Computed values

formula	symmetry	case	observed	method	remark	theoretical bandgap [eV]
ordered PdGe0.25Si0.75	Pm	on the lattice of Ni4GeSi3	-	LAK	-	0.00
B6 P1	R-3m	-2% biaxial strain in the (10-10) plane	unstrained B6 P1 (R-3m): band gap = 3.3 eV (300 K, indirect)	GLLB-SC	-	3.55
Li7NbO6	R3	-	-	hybrid DFT (HSE06)	-	5.25
Mo1 Nb2 W2	I4/mmm	+1.5% biaxial strain in the (001) plane	-	LDA (VWN)	-	0.00
wurtzite AlN	P63mc	+0.75% biaxial strain in the (0001) plane	unstrained AlN (wurtzite, P63mc): band gap = 6.1 eV (0 K)	GLLB-SC	-	6.23
ordered Zn0.5Cd0.5O	P4/mmm	-	-	DFT (r2SCAN)	-	0.00
N2 Nb1 S1 Y1	P-6m2	+1% uniaxial strain along [0001]	-	PBE0@PBE	-	1.75
rock salt NaBr	-	at 3 GPa	NaBr (Fm-3m) at ambient pressure: band gap = 7.1 eV	GW (G0W0 from LDA)	-	6.89
Ag1 H2 Li1 O2	Pma2	-	-	HSE06@PBE	-	2.98
CsCl-type YAg	-	-	band gap = 0 eV (B2 (CsCl type), a metal, no gap)	DFT (PBEsol)	-	0.00
Sc3InN4	Cmmm	-	-	GLLB-SC	-	2.36
Al2 As1 Ga1 Sb2	Cm	-	-	DFT-LDA	-	0.80
zincochromite (ZnCr2O4)	-	+1.2% biaxial strain in the (001) plane	-	DFT (r2SCAN)	not the ground state	2.17
In1 Mn2 O6 Sc1	P-3m1	spins alternating (0001) planes	-	DFT (r2SCAN)	-	0.00
cubic KNbO3	-	+2.4% uniaxial strain along [111]	-	HSE03	-	2.43
C1 Si1 Ta2	R-3m	-	-	DFT-LDA	-	0.00
ordered Ca0.5Sr0.5F2	P4/nmm	-	-	HSE06@PBE	-	7.54
InPS2Te2	C2	-3% biaxial strain in the (001) plane, other dimensions held	-	HSE06@PBE	doubtful: the step to a band edge, which was taken from another method's bands, may not hold here	0.75
fluorite-type Al2Cu	Fm-3m	at 5 GPa	Al2Cu (Al2Cu type, I4/mcm) at ambient pressure: band gap = 0 eV (a metal, no gap)	WC	-	0.00
ordered Cd0.5Zn0.5WO4	P2	on the lattice of MgZnW2O8	-	DFT (PBEsol)	-	2.81
Ca2TiSnO6	Amm2	-	-	r2SCANh	-	3.92
C1 O4 Si1	Cmmm	-	-	DFT (PBE)	doubtful: it relaxed to a cell whose proportions differ from the given one's by over 8%	1.43
Al2 Os1	I4/mmm	+1.6% biaxial strain in the (001) plane, other dimensions held	-	HSE06+D3(BJ)+SOC	doubtful: the step to a band edge, which was taken from another method's bands, may not hold here	0.99
fluorite TiO2	-	-	TiO2 (anatase, I41/amd): band gap = 3.3 eV	GW (G0W0 from PBE)	-	2.27
tetragonal WO3	P4/nmm	-1.5% biaxial strain in the (100) plane, other dimensions held	unstrained WO3 (γ, monoclinic I): band gap = 2.6 eV (298 K)	PW91	-	0.38
Li13 Sn5	P-3m1	at 3 GPa	-	DFT (r2SCAN)	-	0.00
In5 N6 Y1	P31m	-	-	SCAN	-	0.77
HfWO5	Pmn21	-1.5% uniaxial strain along [001]	-	DFT (PBE)	-	0.91
C5 Ge2 Si5	P3m1	at 0.5 GPa	-	SCAN	-	0.00
ordered BaZr0.5Ti0.5O3	Fm-3m	+1% biaxial strain in the (001) plane	unstrained BaZr0.5Ti0.5O3 (alloy, Pm-3m): band gap = 3.3 eV (diffuse reflectance)	GW (G0W0 from PBE)	-	3.70
Na2Hf3Cl8	R3m	-	-	PBE0@PBE	-	1.67
ordered Sn0.5Si0.5O2	P6_3mc	-	-	PBE0@PBE	-	5.69